crystal  symmetry  case  experiment  theory  remark  volume per atom [Å³/atom]
scandium indium selenide (ScInSe2)  R-3m  -  -  r²SCAN  -  25.5
ordered Cd0.75Hg0.25Te  R3m  -  -  HSE  -  35.3
ThCr2Si2-type Ir2GdSi2  -  biaxially strained by -1% in the (001) plane  -  PET-OMat-S (machine-learned potential)  -  16.6
LaGeS  P4/nmm  -  -  rMS-RPBEl  -  24.3
rubidium silver rhodium fluoride (RbAg2RhF6)  R-3  biaxially strained by -0.8% in the (11-20) plane  -  r²SCAN  -  16.4
HfSnSe4  Cmmm  -  -  r²SCAN  -  26.7
WC-type molybdenum monophosphide  -  biaxially strained by +0.5% in the (0001) plane  unstrained MoP (P-6m2): volume 14.35 Å³/atom (diffraction)  PET-OMAD-S (machine-learned potential)  -  14.2
ε-SnCu3  Pmmn  biaxially strained by -2.4% in the (010) plane  unstrained SnCu3 (Pmmn): volume 14.05 Å³/atom (diffraction)  r²SCAN  -  13.8
Pt3ZrS3Se5  Pm  -  -  HSE06+D3(BJ)  -  20.2
ThCl4  I41/amd  -  volume 26.88 Å³/atom (diffraction)  r²SCAN  -  27.7
In3Ga4SbAs6  Cm  -  -  HSE  -  26.0
zinc bismuth iodide (ZnBiI)  Cmcm  +0.8% [001] uniaxial strain  -  r2SCAN+D3(BJ)-ATM  -  36.1
Mo4HfSe9Te  P3m1  -  -  LDA  -  20.0
Ti-W-Al compound Ti2WAl  P4/mmm  -  -  r²SCAN  -  16.1
W2IrNi  Pmm2  +1.5% uniaxial strain along [100]  -  BEEF-vdW  -  14.6
Hf4CN3  Cmmm  -  -  AM05  -  11.5
Au2Na2Se3S  Amm2  -  -  HSE  -  24.3
GaHg2CuSe3S  Cm  -  -  HSE  -  24.7
mercury zinc sulfide (HgZn5S6)  P3m1  -  -  r²SCAN  -  20.5
low cristobalite (silicon(IV) oxide)  -  -  volume 14.27 Å³/atom (296 K, diffraction)  r2SCAN-L  -  13.9
Mn-Co-Sn compound MnCo2Sn  Fm-3m  biaxially strained by +3% in the (001) plane  unstrained MnCo2Sn (Fm-3m): volume 13.57 Å³/atom (diffraction)  LDA  -  12.8
Cu-Pd-Sn compound CuPdSn8  C222  -  -  LDA  -  22.9
Mn2FePb  F-43m  -  -  HSE03  not the ground state  18.7
InAl5AsSb5  P3m1  -  -  GGA-PBEsol  -  29.0
InGaAs2  Cm  +1.5% biaxial strain in the (001) plane  -  HISS  -  25.6
V-Cr-W compound V3Cr4W5  Imm2  -  -  GGA-PBEsol  -  13.6
Mo-Nb-V compound MoNbV4  F-43m  -  -  GGA-PBEsol  -  14.3
L12 FePt3  -  -  volume 14.42 Å³/atom (diffraction)  r²SCAN  -  14.7
Nb-Pd-Ag compound Nb4PdAg  Cmmm  -  -  GGA-PBEsol  -  16.7
Si7Ge  I-42m  -  -  GGA-PBEsol  -  20.4
VMo3Cu4Al4  I4mm  -  -  PET-MAD-S 1.6 (machine-learned potential)  -  13.8
Sr3S2Te  P-3m1  -  -  GGA-PBEsol  -  29.5